compound	symmetry	method	remark	result	experimental value
RbAuTe2	P4/mbm	r2SCAN+rVV10	-	band gap pressure coefficient -83.3 meV/GPa; calculated band gap volume deformation potential 1.62 eV; calculated V(∂E_g^dir/∂V) 0.64 eV; bulk modulus under hydrostatic loading 19.5 GPa	-
YAgZnF6	P-31c	DFT-r2SCAN	-	band gap pressure coefficient -55.8 meV/GPa; calculated band gap volume deformation potential 2.08 eV; calculated V(∂E_g^dir/∂V) 2.08 eV; bulk modulus under hydrostatic loading 37.3 GPa	-
MnPS3 (manganese thiophosphate)	C2/m	r2SCAN+rVV10	-	band gap pressure coefficient -96.5 meV/GPa; calculated band gap volume deformation potential 2.57 eV; calculated V(∂E_g^dir/∂V) 2.19 eV; d ln M/d ln V 0.08; bulk modulus under hydrostatic loading 26.6 GPa	-
corundum-type dithulium trisulfide	-	DFT-r2SCAN	4f levels left out	band gap pressure coefficient -17.9 meV/GPa; calculated band gap volume deformation potential 1.47 eV; calculated V(∂E_g^dir/∂V) 0.49 eV; bulk modulus under hydrostatic loading 82.2 GPa	-
C18H20N4O8	P-1	r2SCAN+rVV10	-	band gap pressure coefficient -124 meV/GPa; calculated band gap volume deformation potential 1.64 eV; calculated V(∂E_g^dir/∂V) 1.53 eV; bulk modulus under hydrostatic loading 13.3 GPa	-
CsC6HO4Cl2·2H2O	P21/c	r2SCAN+rVV10	-	band gap pressure coefficient -54.2 meV/GPa; calculated band gap volume deformation potential 0.92 eV; calculated V(∂E_g^dir/∂V) 0.93 eV; bulk modulus under hydrostatic loading 17.0 GPa	-
CsRb2K(TeO3)2	P321	DFT-r2SCAN	-	band gap pressure coefficient -20.8 meV/GPa; calculated band gap volume deformation potential 0.47 eV; calculated V(∂E_g^dir/∂V) 0.41 eV; bulk modulus under hydrostatic loading 22.7 GPa	-
BeSiSb2	I-42d	r2SCAN+rVV10	-	band gap pressure coefficient -29.7 meV/GPa; calculated band gap volume deformation potential 1.91 eV; calculated V(∂E_g^dir/∂V) 1.87 eV; bulk modulus under hydrostatic loading 64.3 GPa	-
CrTaO4	P2/c	r2SCAN+U	-	band gap pressure coefficient -0.2 meV/GPa; calculated band gap volume deformation potential 0.05 eV; calculated V(∂E_g^dir/∂V) -0.43 eV; d ln M/d ln V 0.20; bulk modulus under hydrostatic loading 221 GPa	CrTaO4 (alloy, P42/mnm): bulk modulus 181 GPa
NdTeCl	P4/nmm	r2SCAN+rVV10	4f levels left out	band gap pressure coefficient -39.3 meV/GPa; calculated band gap volume deformation potential 2.63 eV; calculated V(∂E_g^dir/∂V) 2.63 eV; bulk modulus under hydrostatic loading 66.9 GPa	-
C25H28O4	P1	r2SCAN+rVV10	-	band gap pressure coefficient -57.5 meV/GPa; calculated band gap volume deformation potential 0.75 eV; calculated V(∂E_g^dir/∂V) 0.54 eV; bulk modulus under hydrostatic loading 13.1 GPa	-
BiCrTaO6	Cmm2	r2SCAN+U	-	band gap pressure coefficient 3.8 meV/GPa; calculated band gap volume deformation potential -0.72 eV; calculated V(∂E_g^dir/∂V) -2.21 eV; d ln M/d ln V 0.23; bulk modulus under hydrostatic loading 190 GPa	-
SrSnSiS4	P2_1/m	DFT-r2SCAN	-	band gap pressure coefficient 10.0 meV/GPa; calculated band gap volume deformation potential -0.30 eV; calculated V(∂E_g^dir/∂V) -1.30 eV; bulk modulus under hydrostatic loading 29.8 GPa	-
Ba4CaSe5	R-3m	r2SCAN+rVV10	-	band gap pressure coefficient -43.6 meV/GPa; calculated band gap volume deformation potential 1.86 eV; calculated V(∂E_g^dir/∂V) 1.99 eV; bulk modulus under hydrostatic loading 42.6 GPa	-
NbSiO4	I4_1/amd	DFT-r2SCAN	-	band gap pressure coefficient -15.1 meV/GPa; calculated band gap volume deformation potential 3.17 eV; d ln M/d ln V 0.20; bulk modulus under hydrostatic loading 211 GPa	-
CsCuBr3 (cesium tribromocuprate(II))	C222_1	r2SCAN+rVV10	-	band gap pressure coefficient -141 meV/GPa; calculated band gap volume deformation potential 2.54 eV; calculated V(∂E_g^dir/∂V) 2.17 eV; d ln M/d ln V 0.36; bulk modulus under hydrostatic loading 18.0 GPa	-
monoclinic tripotassium sodium diselenate	-	DFT-r2SCAN	-	band gap pressure coefficient 70.7 meV/GPa; calculated band gap volume deformation potential -2.38 eV; calculated V(∂E_g^dir/∂V) -2.36 eV; bulk modulus under hydrostatic loading 33.6 GPa	-
RbAu (rubidium auride)	Pm-3m	DFT-r2SCAN	-	band gap pressure coefficient -161 meV/GPa; calculated band gap volume deformation potential 2.57 eV; calculated V(∂E_g^dir/∂V) 3.23 eV; bulk modulus under hydrostatic loading 15.9 GPa	-
Bi3AsS6	Cmc21	r2SCAN+rVV10	-	band gap pressure coefficient -77.9 meV/GPa; calculated band gap volume deformation potential 2.53 eV; calculated V(∂E_g^dir/∂V) 3.47 eV; bulk modulus under hydrostatic loading 32.5 GPa	-
CsAgF3	I4/mcm	DFT-r2SCAN	-	band gap pressure coefficient -78.0 meV/GPa; calculated band gap volume deformation potential 3.28 eV; calculated V(∂E_g^dir/∂V) 2.86 eV; d ln M/d ln V 0.18; bulk modulus under hydrostatic loading 42.0 GPa	-
WSeS (tungsten sulfide selenide)	P-6m2	r2SCAN+rVV10	-	band gap pressure coefficient -24.9 meV/GPa; calculated band gap volume deformation potential 1.02 eV; calculated V(∂E_g^dir/∂V) -1.51 eV; bulk modulus under hydrostatic loading 40.8 GPa	-
CaSiF6 (calcium fluosilicate)	Fm-3m	DFT-r2SCAN	-	band gap pressure coefficient 60.5 meV/GPa; calculated band gap volume deformation potential -4.24 eV; calculated V(∂E_g^dir/∂V) -4.24 eV; bulk modulus under hydrostatic loading 70.1 GPa	-
CoPSe	Pbca	DFT-r2SCAN	-	band gap pressure coefficient 1.2 meV/GPa; calculated band gap volume deformation potential -0.16 eV; calculated V(∂E_g^dir/∂V) -0.55 eV; bulk modulus under hydrostatic loading 138 GPa	-
Mg3(AsO4)2 (trimagnesium diarsenate)	P2_1/c	DFT-r2SCAN	-	band gap pressure coefficient 53.3 meV/GPa; calculated band gap volume deformation potential -3.59 eV; calculated V(∂E_g^dir/∂V) -3.79 eV; bulk modulus under hydrostatic loading 67.3 GPa	-